formula	space group	system	theory	remark	result	experiment
SrCa2Ga2(1 0 1)	P4/mbm	7.7 Å thick film	r²SCAN	doubtful	density of states within about 0.2 eV of the Fermi energy 0.583 states/eV per atom	-
Ti3Nb2Ru5(1 1 0)	P4/mmm	6.5 Å thick film	GGA-PBEsol	doubtful	density of states within about 0.2 eV of the Fermi energy 0.752 states/eV per atom	-
RuNi2Cu2	R-3m	(10-11) surface, 4.4 Å film	GGA-PBEsol	-	density of states within about 0.2 eV of the Fermi energy 1.388 states/eV per atom	-
Co2PdNi2(10-11)	R-3m	4.4 Å thick film	GGA-PBEsol	-	density of states within about 0.2 eV of the Fermi energy 1.466 states/eV per atom; spin polarization near E_F -76.06 %; max. atomic spin moment m_s 1.893 μB	-
Ba2Cu2BiS5(0 1 0)	C2/m	6.0 Å thick film	r²SCAN	-	density of states within about 0.2 eV of the Fermi energy 0.509 states/eV per atom	-
Ba2Ag2CoO2Se2	I4/mmm	-	GGA-PBEsol	-	density of states within about 0.2 eV of the Fermi energy 0.422 states/eV per atom; spin polarization near E_F -77.85 %; max. atomic spin moment m_s 2.002 μB	ordered moment 3.97 μB (for Co, 5 K, powder neutron diffraction)
VPd11	Cmmm	(010) surface, 17.4 Å film	GGA-PBEsol	-	density of states within about 0.2 eV of the Fermi energy 1.263 states/eV per atom	-
Mg4GaSn	-	(101)-oriented slab, ≈11-Å-thick layer, film plane {111} in the underlying cubic frame, outermost Mg exchanged for Al	MS1	doubtful	density of states within about 0.2 eV of the Fermi energy 0.351 states/eV per atom	-